DFT results

Mo (molybdenum) in Im-3m, Hf_Mo at the unstable stacking fault along the 1/2[1-11] slip path on (110)
functional: r2SCAN meta-GGA
Bader charge of Hf (on the site nearest the fault plane): 1.18 e
distance from Hf to its nearest atom (on the site nearest the fault plane): 2.786 Å
Bader charge of Hf (far from the fault): 1.18 e
distance from Hf to its nearest atom (far from the fault): 2.778 Å
relaxation volume (far from the fault): 4.1 Å³

adsorbed MoO(OH)Br2 on silicon-terminated MoSi2(10-11) (hexagonal polymorph)
functional: optB88-vdW//rev-vdW-DF2
remark: the same calculation in rev-vdW-DF2 missed its lab check
formation energy (against Mo(s), HBr(g), H2O(g) and H2(g)): -4.15 eV

underdense amorphous InGaZnO4 of density 5.53 g/cm³, O atom (bonded to 2 In and 1 Ga; 2.83 Å from the defect) at interstitial H (charge -1; as H on metal; nearest metals In at 1.9 Å, In at 2.0 Å, In at 3.6 Å, In at 3.7 Å and In at 3.7 Å)
functional: r2SCAN meta-GGA
remark: such values missed their lab check; a learned potential made the glass; usually not the lowest form at this charge
quadrupole coupling C_Q of ¹⁷O: 4.34 MHz
field-gradient asymmetry η: 0.33

gaseous GeCl2(OH), name: dichloro(hydroxo)germanium
functional: ωB97X-D3(BJ)
Hirshfeld charge on the Ge atom: 0.42 e
least positive Hirshfeld charge on one Cl atom: -0.15 e
most positive Hirshfeld charge on one Cl atom: -0.13 e
Hirshfeld charge on the hydroxo ligand: -0.14 e
Hirshfeld spin population on the Ge atom: 0.59
Hirshfeld spin population on each Cl atom: 0.14

COS on the bare ruthenium (0001) surface, coverage 0.99 per nm², intact
functional: r²SCAN+rVV10
remark: at best metastable, as a reacted form is lower in r2SCAN+rVV10
shortest bond from adsorbate S to surface Ru: 2.41 Å
largest change in S-C bond length on adsorption: 0.036 Å
largest change in C-O bond length on adsorption: -0.004 Å

gas-phase dissociative ionization e⁻ + Rh(CO)(CNMe) → Rh(CO)⁺ + CNMe + 2 e⁻, CNMe: methyl isocyanide
functional: r²SCAN-D4//ωB97X-D3(BJ)
remark: not checked against measurements
thermochemical threshold energy at 0 K: 9.92 eV

HfAs2 in Pnma, axes b < a < c
functional: r2SCAN meta-GGA
lattice constant a: 6.801 Å
lattice constant b: 3.696 Å
lattice constant c: 8.975 Å
experimental value: a = 6.768, b = 3.672, c = 8.934 Å (powder X-ray diffraction, on the paper's own axes)

p(2×2) asymmetric-dimer reconstruction of clean Si(100), O atom (in CO; bonded to C) of reacted W(CO)6 (split into C5O5W (on Si) and CO (on Si)), coverage 0.85 per nm²
functional: r²SCAN on r²SCAN+rVV10 geometries
remark: other products may be lower; less sure, as electrons probably drifted into a level that the hole pulls down
Bader charge of O (with the core hole, counting its charge): -0.69 e
adsorbate's gain of Bader electrons with the core hole (which overstates the charge transfer): 0.78

H2O on bare tetragonal rutile TiO2(110), coverage 0.87 per nm², intact
functional: RPBE-D3//r²SCAN+rVV10
remark: depends on the slab's thickness
adsorption energy (negative if bound): -0.85 eV

gas-phase dissociation WO2(NMe2)2⁺ → WO2(NMe2) + NMe2⁺
functional: ωB97M-V//ωB97X-D3(BJ)
remark: not checked against measurements; a ground state's spin is unsure; the ion is taken intact, though it has a lower isomer
dissociation energy at 0 K: 4.38 eV

the gas-phase dissociative ionization e⁻ + AlMePh → AlPh⁺ + CH3 + 2 e⁻
functional: r²SCAN-D4//ωB97X-D3(BJ)
remark: not checked against measurements
thermochemical threshold energy at 0 K: 9.33 eV

cyclo[C(O)CH2CHCHCHCHCH2CH] adsorbed on Cu(111)
functional: rev-vdW-DF2
net Bader charge on the adsorbate: -0.69 e
work function change on adsorption (one adsorbate per 0.9 nm²): -1.20 eV
highest harmonic wavenumber of the adsorbate: 3039 cm-1